Calculated properties

We ran GGA-PBE on Cr2WMoN4 (No. 8) (ε_biax = +2.4% in the (100) plane) and found that its longest distance from W to its first shell of neighbours is 2.171 Å and its strain normal to the (100) plane is -1.413 %.

We ran GGA-PBE on Sc2InGaO6 (No. 8) and found that its formation energy is -2.5 eV per atom.

We ran PBEsol+D3(BJ) on CdInGaS4 (P222) and found that its electron effective mass is 0.21 electron masses.

We ran r²SCAN0 on zinc-blende GaAs (F-43m) and found that its theoretical band gap is 1.9 eV. Measurements on it find a band gap of 1.42 eV (300 K, bulk).

When a sheet of PdTa2Te5 is calculated with GGA-PBEsol, the mean distance to the nearest neighbour is 2.712 Å, the height between the outermost atoms is 5.161 Å, the lattice constant a is 3.546 Å, the lattice constant b is 16.86 Å and the mean distance from the Te site to its first shell of neighbours is 2.763 Å.

We ran PET-MAD-S 1.6 (machine-learned potential) on Pd2Ge (No. 194) and found that its volume is 15 Å³ per atom.

When Sn3SiO8 (No. 65) (at p = 15 GPa) is calculated with LDA, the electron effective mass is 0.26 electron masses.

We ran GGA-PBEsol on KAs (No. 19) (at p = 3 GPa) and found that its volume is 27 Å³ per atom. Experimentally, KAs (P212121) at ambient pressure has a volume of 31.13 Å³/atom (293 K, diffraction).

We ran GGA-PBEsol on CsNaPb2Br6 (No. 123) and found that its electron effective mass is 0.21 electron masses.

We ran GGA-PBEsol on Co2FeAl (No. 65) (Cmmm ordered phase, 50% dissimilar pairs) and found that its magnetic moment is 1.2 μB per atom. As measured, Co2FeAl (L2_1, Fm-3m) has a saturation moment per atom of 1.23 μB.

When HfTi3Si4 (Pm) (-1.5% biaxial strain in the (001) plane) is calculated with LDA, the volume is 15 Å³ per atom.

When K2Pd3CrO6 (No. 166) is calculated with PBE+U, the magnetic moment is 0.2 μB per atom.

When SnGe3 (No. 186) is calculated with r²SCAN, the volume is 26 Å³ per atom.

We ran LDA on B1 lithium fluoride (+1.6% uniaxial deformation along [001], cell otherwise fixed) and found that its electron effective mass is 0.96 electron masses.

We ran SCAN on zircon (ZrSiO4) (ε_biax = +0.5% in the (100) plane) and found that its theoretical band gap is 5.2 eV. In the lab, unstrained ZrSiO4 (body-centred tetragonal, I41/amd) shows a band gap of 6.5 eV (approximate).

We ran WC on thallium bismuth disulfide (No. 166) and found that its volume is 26 Å³ per atom. When it is measured, the volume is 26.59 Å³/atom (295 K, diffraction).

When NaCaIn3P4 (No. 215) is calculated with PBE+D4, the hole mass (harmonic mean over directions) is 0.223 m_e, the shear modulus (Hill average) is 17.95 GPa, the Young's modulus (Hill average) is 48.18 GPa, the elastic constant C11 is 76.25 GPa and the elastic constant C12 is 38.19 GPa.

When CdNi2O4 (Fd-3m) (no spin) is calculated with HSE, the theoretical band gap is 0.0 eV.

When SnGe2N4 (Imma) is calculated with GGA-PBE, the lattice constant a is 6.072 Å, the lattice constant b is 6.116 Å, the lattice constant c is 8.593 Å, the density is 6.660 g/cm³, the mean distance to the nearest neighbour is 1.982 Å and the shortest distance from Sn to its first shell of neighbours is 2.146 Å.

When NbW2 (Fmmm) is calculated with GGA-PBE, the density of states within about 0.2 eV of the Fermi level is 0.459 states/eV per atom, the mean Fermi velocity is 7.760 10⁵ m/s, the shear modulus (Hill average) is 109.6 GPa, the Young's modulus (Hill average) is 287.8 GPa, the Poisson's ratio (Hill average) is 0.313 and the longitudinal speed of sound in a polycrystal is 5.133 km/s.

We ran LDA on GeSb2Se2Te2 (No. 166) and found that its formation energy is -0.1 eV per atom.

When MoTiTe4 (No. 123) (ε_biax = -0.75% in the (001) plane) is calculated with HSE, the largest spin moment on one atom is 1.872 μB.

When MgZnTe2 (P3m1) (+1.5% biaxial strain in the (11-20) plane) is calculated with CHGNet 0.3.0 (machine-learned potential), the energy relative to the unstrained cell is 1.648 meV/atom and the mean in-plane stress, positive in tension is 0.553 GPa.

When GaYN2 (No. 156) is calculated with PBE0@PBE, the theoretical band gap is 2.8 eV.

When SiSn (No. 225) is calculated with GGA-PBEsol, the formation energy is 0.3 eV per atom.

We ran GGA-PBE on ditantalum pentoxide (No. 55) (remark: doubtful: it includes the strain energy of another functional's geometry) and found that its formation energy is -2.7 eV per atom. In experiments on Ta2O5 (phase not stated), the formation enthalpy is -489 kcal/mol (298 K).

When corundum (aluminum(III) oxide) (ε_biax = -1.2% in the (0001) plane) is calculated with GGA-PBE (remark: doubtful), the hole mass (harmonic mean over directions) is 1.323 m_e.

When WMo3Se8 (No. 44) (ε_biax = +1.6% in the (010) plane) is calculated with PBE+D3(BJ), the hole mass (harmonic mean over directions) is 0.813 m_e, the energy relative to the unstrained cell is 6.571 meV/atom and the mean in-plane stress, positive in tension is 3.372 GPa.

When Y2Al5BN8 (No. 156) (at p = 3 GPa) is calculated with PET-OMat-S (machine-learned potential), the volume is 12 Å³ per atom.

When SrHCl (P63/mmc) is calculated with PW91 (remark: doubtful), the hole mass (harmonic mean over directions) is 0.784 m_e.

When NbMo3As4 (Pm) (-0.5% biaxial strain in the (001) plane) is calculated with GGA-PBEsol, the density of states within about 0.2 eV of the Fermi level is 0.591 states/eV per atom, the energy relative to the unstrained cell is 0.556 meV/atom and the mean in-plane stress, positive in tension is -1.050 GPa.

When LaSi2TaO8 (No. 119) is calculated with GGA-PBE, the formation energy is -2.8 eV per atom.